Computed values

- MnO in No. 160: DFT (r2SCAN) highest zone-center phonon frequency of the computed cell 500.7 cm^-1, largest local magnetic moment (spin contribution) 4.044 μ_B; vs measured: MnO (Fm-3m): ordered moment = 4.58 μB (for Mn)
- ilmenite NiTiO3, +3% [1-100] uniaxial strain: r2SCAN+rVV10 (remark: not the ground state) net magnetic moment μ 0.40 μB per atom; vs measured: unstrained NiTiO3 (R-3): saturation moment per atom = 0.446 μB (in a saturating field, 1.5 K, pulsed-field magnetisation)
- InGa2AlSb4 in No. 82, +1% [110] uniaxial strain: DFT-PBEsol lowest zone-center optical phonon frequency (negative if imaginary) 48.36 cm^-1
- LiGaSeS in No. 24, under biaxial strain of +1.5% in the (001) plane, other dimensions fixed: hybrid DFT (HSE06) (remark: without LO-TO splitting) highest phonon wavenumber at q = 0 (without LO–TO splitting) 336 cm^-1
- CoCu in No. 221: hybrid DFT (HSE06) electronic density of states near the Fermi level (within about 0.2 eV) 0.400 states/eV per atom, near-EF spin polarization -38.46 %, stiffness matrix element C11 83.90 GPa, stiffness matrix element C12 130.9 GPa, stiffness matrix element C44 -186.4 GPa, largest local magnetic moment (spin contribution) 2.337 μ_B
- Pd3In2 in No. 139: PET-OMat-S (machine-learned potential) (remark: without LO-TO splitting) highest phonon wavenumber at q = 0 (without LO–TO splitting) 159 cm^-1
- SrPbHf2O6 in No. 44, -1% [001] uniaxial strain: r2SCANh calculated band-gap energy 4.70 eV
- NbTaV in No. 74: DFT-PBEsol lowest zone-center optical phonon frequency (negative if imaginary) 93.86 cm^-1
- Li3H3I2ClBr3 in No. 8: DFT (LDA) enthalpy of formation -1.28 eV per atom
- Cd2ScBiO6 in No. 146: DFT-PBEsol bulk modulus K 148 GPa
- YV2Ge2 in No. 139: SevenNet-0 (machine-learned potential) Voigt–Reuss–Hill shear modulus 15.28 GPa, modulus of elasticity (Hill average) 43.81 GPa, stiffness matrix element C11 107.8 GPa, stiffness matrix element C12 106.8 GPa, stiffness matrix element C13 98.77 GPa, stiffness matrix element C33 186.4 GPa
- HfRuBr6 in No. 162: DFT (LDA) conduction-band effective mass 1.20 mₑ
- In2ICl in C2/m: DFT (r2SCAN) (remark: doubtful: it relaxed to a cell whose proportions differ from the given one's by over 8%) enthalpy of formation -0.78 eV per atom
- Cd2Hg2ZnSe5 in No. 8, biaxial ε∥ = +1.5%, (001) plane: DFT (r2SCAN) total energy per atom referenced to zero strain 2.278 meV atom⁻¹, avg. in-plane stress (+ = tension) 0.874 GPa
- Mg2Mn2SeTe3 in No. 115, using the Mg2Zn2SeTe3 cell parameters: PET-OMat-S (machine-learned potential) (remark: without LO-TO splitting) highest phonon wavenumber at q = 0 (without LO–TO splitting) 302 cm^-1
- SrCdC2N4 in No. 63: DFT-PBEsol enthalpy of formation -0.39 eV per atom